Computed values

## rhombohedral NaLiNb$_2$Se$_6$ in R32, No. 155, at 1.5 GPa
DFT (PBE) results
density of states within about 0.2 eV of the Fermi energy: 0.203 states/eV per atom

## hexagonal Li$_2$MgSb in P6$_3$/mmc, No. 194
PW91 results
frequency of the lowest Γ-point optical mode (negative values denote imaginary frequencies): -128.8 cm^-1

## hexagonal Co$_7$Ge$_4$ in P$\bar{6}$m2, No. 187, +1.5% biaxial strain in the (0001) plane
AM05 results
density of states within about 0.4 eV of the Fermi energy: 1.134 states/eV per atom
spin polarization near E$_F$: -29.62 %
largest local magnetic moment (spin contribution): 0.993 Bohr magnetons

## orthorhombic CaTiO3 in Pnma
DFT (PBEsol) results
average volume per atom: 11 A^3/atom
expt.: volume = 11.18 Å³/atom (298 K, diffraction)